## chalcopyrite CuInS2 in I-42d, no. 122
DFT (PBEsol) results
remark: without LO-TO splitting
top optical phonon: 319 cm-1
expt.: highest zone-centre phonon = 328 cm⁻¹ (infrared spectroscopy)

## Cd4HgS4Te in Imm2, no. 44
PET-OMat-S (machine-learned potential) results
volume: 28 Å³/atom

## InGaSb2O8 in P-1, no. 2
HSE06 hybrid DFT results
calculated smallest direct gap: 2.939 eV

## LiTiNO in Pmmn, no. 59
DFT-LDA results
remark: doubtful: it includes the strain energy of another functional's geometry
energy of formation: -2.4 eV/atom

## GaAlS2Se in Cm, +1% biaxial strain in the (100) plane
DFT (PBEsol) results
remark: without LO-TO splitting
top optical phonon: 484 cm-1

## Nb-W-Cr compound NbWCr2 in Fm-3m, no. 225
DFT (PBEsol) results
elastic constant C44: 77.50 GPa
Poisson's ratio (Hill average): 0.326
longitudinal speed of sound in a polycrystal: 5.923 km/s
transverse speed of sound in a polycrystal: 3.006 km/s
elastic Debye temperature: 417.8 K

## HgGaAlS3Se in P1
r2SCAN meta-GGA results
static permittivity: 11

## Zn2Cu3Ge in R-3m
HSE06 hybrid DFT results
calculated band gap: 0.0 eV

## beryllium sulfide (BeS) in P42/mnm, no. 136
DD-RSH-CAM results
calculated smallest direct gap: 5.575 eV

## Si3Ge7 in R3m, +2% biaxial strain in the (0001) plane
r2SCAN meta-GGA results
volume: 23 Å³/atom

## Zr2Si2TeSe in P4mm, no. 99, biaxially strained by -2% in the (110) plane
mBEEF results
remark: doubtful: it relaxed to a cell whose proportions differ from the given one's by over 8%
density of states within about 0.2 eV of the Fermi level: 0.239 states/eV per atom
energy relative to the unstrained cell: 5.821 meV/atom
mean in-plane stress, positive in tension: -2.113 GPa

## In3Al3Sb2As4 in P3m1, no. 156, under 4 GPa pressure
PET-OMAD-S+D3(BJ) (machine-learned potential) results
lowest optical phonon at the zone centre (negative if imaginary): 22.74 cm⁻¹

## Ta-Cu compound TaCu5 in P4/mmm, no. 123
EAM (force field) results
bulk modulus: 125 GPa

## rubidium cadmium lanthanum fluoride (RbCdLaF6) in P312, no. 149
DFT (PBEsol) results
static permittivity: 8

## cesium lithium zinc telluride (CsLiZnTe2) in I-4m2, no. 119
HSE06 hybrid DFT results
calculated band gap: 2.4 eV

## C40 TaSi2 in P6422, no. 181
DFT-LDA results
energy of formation: -0.6 eV/atom
expt.: formation enthalpy = -27.9 kcal/mol (298 K)